Computed values

PET-OMAD-S (machine-learned potential) run on ZnPb6Se7 (R-3m), under uniaxial strain of +2.4% in the [0001] direction finished: average volume per atom = 27 A^3/atom
PET-OMat-S (machine-learned potential) run on B20 NiSi (P213), under uniaxial strain of +1.5% in the [110] direction finished: average volume per atom = 11 A^3/atom [expt.: unstrained NiSi (Pnma): volume = 12.09 Å³/atom (diffraction)]
r²SCAN+SOC run on In2Ga3As5 (C2) finished: average volume per atom = 25 A^3/atom
GFN1-xTB (tight binding) run on ordered Ga0.75In0.25N (P3m1) finished: average volume per atom = 14 A^3/atom
r²SCAN run on HfTiCN (P4/mmm) finished: average volume per atom = 11 A^3/atom
PBEsol run on Ca2Si (Fm-3m) finished: average volume per atom = 30 A^3/atom
PET-OMAD-S (machine-learned potential) run on WS2 (P21/c), under uniaxial strain of -2% in the [001] direction finished: average volume per atom = 16 A^3/atom [expt.: unstrained WS2 (R3m): volume = 17.74 Å³/atom (diffraction)]
PET-OMat-S (machine-learned potential) run on SnPbGe2 (P3m1) finished: average volume per atom = 32 A^3/atom
SevenNet-l3i5 (machine-learned potential) run on SnMg2SiN4 (C2), (001) biaxial strain, ε = +2.4% finished: average volume per atom = 13 A^3/atom
GFN1-xTB (tight binding) run on ordered Si0.5Ge0.5 (P3m1) finished: average volume per atom = 23 A^3/atom
PBEsol run on paratellurite (TeO2), under uniaxial strain of -1.2% in the [110] direction finished: average volume per atom = 14 A^3/atom [expt.: unstrained TeO2 (P41212): volume = 14.70 Å³/atom (diffraction)]
PET-MAD-S 1.6 (machine-learned potential) run on 8H-SiC (P63mc), (0001) biaxial strain, ε = +2% finished: average volume per atom = 11 A^3/atom [expt.: unstrained SiC (8-layer polytype, P63mc): volume = 10.34 Å³/atom (diffraction)]
PBEsol run on Ti2SrBaO6 (Imm2), under uniaxial strain of +1.2% in the [100] direction finished: average volume per atom = 12 A^3/atom
SevenNet-l3i5 (machine-learned potential) run on ordered CdS0.5Se0.5 (R3m) finished: average volume per atom = 28 A^3/atom
SevenNet-l3i5+D3(BJ) (machine-learned potential) run on HfSSe (P21/m) finished: average volume per atom = 23 A^3/atom
SevenNet-l3i5 (machine-learned potential) run on Ga2PdLi (Pm-3m) finished: average volume per atom = 15 A^3/atom [expt.: Ga2PdLi (Fm-3m): volume = 13.87 Å³/atom (diffraction)]
PBE run on RuNiSnSi (Pmn21) finished: average volume per atom = 16 A^3/atom
MACE-MPA-0 (machine-learned potential) run on Li3PO4 (Pnma), -3% biaxial strain in the (001) plane finished: average volume per atom = 10 A^3/atom [expt.: unstrained Li3PO4 (Pnma): volume = 9.93 Å³/atom (diffraction)]
PBE run on PtIrCs4F12 (P-3m1) finished: average volume per atom = 20 A^3/atom
LDA run on Pb2C (Imma) finished: average volume per atom = 23 A^3/atom
PBEsol run on AgCuAl (I4mm), at 16 GPa finished: average volume per atom = 13 A^3/atom
LDA run on Ga4Na (I4/mmm), under uniaxial strain of +0.5% in the [001] direction finished: average volume per atom = 19 A^3/atom [expt.: unstrained Ga4Na (I4/mmm): volume = 20.17 Å³/atom (diffraction)]
PET-OMat-S (machine-learned potential) run on NbTiCN (R3m) finished: average volume per atom = 11 A^3/atom
PBE run on NiFe (C2/m), -1.5% uniaxial strain along [010] finished: average volume per atom = 11 A^3/atom [expt.: unstrained NiFe (P4/mmm): volume = 11.49 Å³/atom (diffraction)]